Task: estimate the HSE06 hybrid DFT result for ordered Zn0.3Hg0.1Cd0.6S0.2Te0.8 [P1, #1].
Answer: computed band gap 1.30 eV

Task: estimate the DFT-LDA result for YSF [P63/mmc].
Answer: computed band gap 2.27 eV

Task: estimate the HSE12 result for LaSb [F-43m, #216].
Answer: computed band gap 2.04 eV
Measurements on LaSb (NaCl type, Fm-3m) find a band gap of 0 eV (a metal, no gap).

Task: estimate the MS-PBEl result for BaRuPF [P4/nmm, #129] (-1% uniaxial strain along [100]).
Answer: computed band gap 0.00 eV

Task: estimate the GW (G0W0 from r2SCAN) result for TiSi3O8 [Cmmm].
Answer: computed band gap 4.21 eV

Task: estimate the DFT (PBEsol) result for UNi2B2C [I4/mmm, #139] (+0.75% uniaxial strain along [110]).
Answer: computed band gap 0.00 eV

Q: What does vdW-DF-C09 give for PtAuF6 [R-3, #148] (at 4 GPa)?
A: The computed band gap is 0.00 eV.

Task: estimate the r2SCAN meta-GGA result for Rh2NiAl4 [R-3m, #166] (-1.5% biaxial strain in the (0001) plane).
Answer: computed band gap 0.00 eV

Task: estimate the r2SCAN meta-GGA result for La4Pb2O [I4/mmm] (-1.2% uniaxial strain along [100]).
Answer: computed band gap 0.00 eV

Task: estimate the PBEsol+D3 result for chalcopyrite AgAlS2 (-1% biaxial strain in the (100) plane).
Answer: computed band gap 2.11 eV
Experimentally, unstrained AgAlS2 (chalcopyrite, I-42d) has a band gap of 3.13 eV.

Q: What does MGGAC give for MnFeCo2Pb2 [Pmc21, #26]?
A: The computed band gap is 0.00 eV.

Q: What does r2SCAN meta-GGA give for SrSnHf2O6 [P4/mmm, #123]?
A: The computed band gap is 3.47 eV.

Task: estimate the r2SCAN meta-GGA result for Y2Pt3Pd3 [Pmmm, #47] (+2% biaxial strain in the (001) plane).
Answer: computed band gap 0.00 eV

Q: What does HSE06 hybrid DFT give for Ga2Sc3N5 [C2/m] (on the lattice of Ga2Al3N5)?
A: The computed band gap is 1.92 eV.

Q: What does HSE06 hybrid DFT give for Rh2CoPtAl4 [R-3m, #166] (-2% biaxial strain in the (0001) plane)?
A: The computed band gap is 0.00 eV.

Task: estimate the HSE12s result for hexagonal ZrO [P-62m, #189] (at 15 GPa).
Answer: computed band gap 0.00 eV

Task: estimate the HSE06 hybrid DFT result for SrMg2Cd2 [I4/mmm, #139].
Answer: computed band gap 0.00 eV

Task: estimate the HSE06 hybrid DFT result for CrAl [Fd-3m, #227] (+3% biaxial strain in the (110) plane, other dimensions held).
Answer: computed band gap 0.39 eV

Task: estimate the AM05 result for Al3B3Sb4As2 [P3m1, #156].
Answer: computed band gap 0.00 eV

Task: estimate the HSE06+D3(BJ) result for 2Ha-TaSe2 (+1.2% uniaxial strain along [1-100]).
Answer: computed band gap 0.00 eV
When unstrained TaSe2 (2H, P63/mmc) is measured, the band gap is 0 eV (a metal, no gap).

Q: What does HSE06 hybrid DFT give for V3Se [I-42m, #121] (+4.5% uniaxial strain along [001])?
A: The computed band gap is 0.00 eV.

Task: estimate the PBEsol+SOC result for Mo3Au [Pm-3n, #223].
Answer: computed band gap 0.00 eV

Task: estimate the DD-r2SCANH result for Ba2TlNbO6 [I4/m].
Answer: computed band gap 4.10 eV

Q: What does SOGGA give for ordered Cd0.6Zn0.4S0.8Se0.2 [Imm2, #44]?
A: The computed band gap is 0.00 eV.

Task: estimate the HSE06 hybrid DFT result for stannite Cu2HgGeS4 [I-42m, #121] (+2% biaxial strain in the (100) plane).
Answer: computed band gap 1.13 eV
In the lab, unstrained Cu2HgGeS4 (high-temperature orthorhombic, Pmn21) shows a band gap of 1.6 eV.

Task: estimate the HSE06 hybrid DFT result for Zr2PdMn3Al2 [P3m1] (-0.8% biaxial strain in the (10-10) plane).
Answer: computed band gap 0.00 eV

Task: estimate the DFT-LDA result for TaNi3 [Pmmn].
Answer: computed band gap 0.00 eV

Task: estimate the HSE06 hybrid DFT result for Sr2ScTaO6 [P4/mmm, #123] (on the lattice of Ba2ScTaO6).
Answer: computed band gap 2.69 eV

Q: What does HSE06 hybrid DFT give for Cu2ZnSnS4 [I-42m]?
A: The computed band gap is 1.32 eV.

Q: What does vdW-DF-C09 give for Ag2CdSiS4 [Pmn21, #31]?
A: The computed band gap is 1.15 eV.
In experiments on Ag2CdSiS4 (Pmn21), the band gap is 2.56 eV (powder, diffuse reflectance).

Q: What does r2SCAN meta-GGA give for AgTlVF6 [F-43m, #216] (-3% biaxial strain in the (111) plane)?
A: The computed band gap is 0.00 eV.

Task: estimate the r2SCAN meta-GGA result for MnTcF6 [Fm-3m, #225] (no spin).
Answer: computed band gap 0.00 eV